DFT results

Formula	Symmetry	System	Functional	Remark	Result	observed
tetragonal MnFe5Ge2	I4/mmm	-	r2SCAN meta-GGA	-	heat of formation -0.08 eV/atom	-
monoclinic ZnPdGa2Te5	P21	-	r2SCAN+rVV10	-	heat of formation -0.34 eV/atom	-
rhombohedral V3Tc3MnRu	R-3m	-	r2SCAN+rVV10	-	crystallographic density Dx 9.34 g/cc; atomization energy per atom 5.96 eV/atom; electronic density of states at the Fermi level N(EF) 0.469 per eV per atom	-
hexagonal FePd2Sb2	P-6m2	-	r2SCAN meta-GGA	-	heat of formation -0.14 eV/atom	-
β-chromium(III) phosphate	-	(010) surface	r2SCAN+U	-	γ_surf 1.12 J m-2	-
orthorhombic NaFeGeO4	Pnma	-	r2SCAN meta-GGA	-	cell volume per atom 10.1 Å3/atom	-
cubic Ti4Nb3Sn	Im-3m	(211) surface	r2SCAN meta-GGA	-	γ_surf 2.12 J m-2	-
tetragonal TcCo2Zn	I4/mmm	-	DFT (PBEsol)	-	modulus of rigidity 87 GPa; E 233 GPa	-
RuSiO4	P21	-	r2SCAN meta-GGA	-	maximum magnetic moment on an individual atom 0.80 μ_B; magnetization 0.00 T; Fermi-level spin polarization magnitude 0.00 %	-
rhombohedral Ba2Ag3Au6	R-3c	-	the learned potential PET-MAD, at its own relaxed structure and not DFT's	-	volume after relaxation with a machine learning potential 23.26 Å3/atom; formation energy from a machine learning potential at its own optimized geometries -0.446 eV/atom; machine-learned force field energy above the hull of competing phases at MLFF-optimised geometries 31 meV per atom	-
tetragonal V4O4(PO4)F	P4/n	-	r2SCAN+U	not an altermagnet	current spin polarization along the optimal direction 0.00 %; maximum altermagnetic spin splitting 0.00 eV; mean altermagnetic band splitting 0.000 eV	-
cubic chromium(II) sulfide	Fm-3m	-	r2SCAN meta-GGA	-	heat of formation -0.89 eV/atom	CrS (phase not stated): formation enthalpy = -37.2 kcal/mol (298 K)
rhombohedral selenium	R-3	-	r2SCAN+rVV10	-	net magnetization 0.00 μ_B/atom	-
monoclinic NaAgZr2N2S2	Pm	-	r2SCANh	-	calculated bandgap 2.30 eV	-
CaBiO(PO4)	P21/c	-	r2SCAN+rVV10	-	net magnetization 0.00 μ_B/atom	-
triclinic RbNaCoMnSe3	P-1	-	r2SCAN meta-GGA	the magnetic order is undecided	maximum magnetic moment on an individual atom 4.20 μ_B; magnetization 0.03 T; Fermi-level spin polarization magnitude 37 %; magnetic energy difference ΔE = E_other − EFM (lowest-energy other order) -165 meV per magnetic atom	-
orthorhombic Ca5LaCo6N6	C222	(111) surface	r2SCAN meta-GGA	-	γ_surf 1.49 J m-2	-
CoSnO4	Pbcn	-	r2SCAN+U+rVV10	-	crystallographic density Dx 6.29 g/cc; energy above the convex hull of competing phases 102 meV per atom	-
monoclinic ZrAg4As3	Cm	-	r2SCAN+rVV10	-	cell volume per atom 18.8 Å3/atom	-
orthorhombic cesium ferrate	Pnma	-	r2SCAN+U	-	heat of formation -1.42 eV/atom	-
rhombohedral InCrO3	R-3	-	r2SCAN+U	the magnetic order is undecided	maximum magnetic moment on an individual atom 2.47 μ_B; magnetization 0.62 T; magnetic energy difference ΔE = E_other − EFM (lowest-energy other order) 0.2 meV per magnetic atom	InCrO3 (Pnma): ordered moment = 2.5 μB (for Cr, 1.5 K, neutron powder diffraction)
spinel manganese ferrite	Fd-3m	(100) surface	r2SCAN+U	-	VBM depth below vacuum 5.16 eV	-
tetragonal TiVCrC	P4/nmm	double counting: fixed, bands: r2scan, kelvin: 600	r2SCAN+DMFT at 600 K with a fixed double counting, paramagnetic	-	DMFT spectral gap in the paramagnetic state 0.0 eV; mass renormalisation factor within DMFT 1.31; γ_DMFT per f.u. 14.1 mJ/(mol K²); largest long-time local moment (z component, paramagnetic DMFT) 0.48 μ_B; maximum root-mean-square z component of the instantaneous local moment in DMFT 2.03 μ_B	-
tetragonal CrNb5O6	P4/mmm	-	DFT (PBEsol)	-	modulus of rigidity 147 GPa; E 371 GPa	-
orthorhombic TiRu2	Cmcm	-	r2SCAN meta-GGA	-	cell volume per atom 14.2 Å3/atom	-
tetragonal Zn2O(CN2)	P-4m2	-	r2SCAN+rVV10	-	crystallographic density Dx 4.19 g/cc; energy above the convex hull of competing phases 9 meV per atom; atomization energy per atom 4.58 eV/atom	-
triclinic BiAlSe2F4	P1	-	r2SCAN+rVV10	-	heat of formation -2.42 eV/atom	-
Zn2FeScO5	P-3m1	-	r2SCAN+U	-	maximum magnetic moment on an individual atom 3.78 μ_B; magnetization 0.00 T; magnetic energy difference ΔE = E_other − EFM (lowest-energy other order) -227 meV per magnetic atom	-
rhombohedral BaCaPb2Sn2	R-3m	-	r2SCAN meta-GGA	-	calculated bandgap 0.00 eV	-
orthorhombic W9C	Pmmn	-	r2SCAN meta-GGA	-	cell volume per atom 14.9 Å3/atom	-
triclinic MoTcBr7	P-1	-	r2SCAN+rVV10	-	crystallographic density Dx 4.41 g/cc; energy above the convex hull of competing phases 34 meV per atom; atomization energy per atom 3.18 eV/atom	-
tetragonal tantalum tetratelluride	P4/nbm	-	r2SCAN+rVV10	-	crystallographic density Dx 7.83 g/cc; atomization energy per atom 3.85 eV/atom; electronic density of states at the Fermi level N(EF) 0.448 per eV per atom	-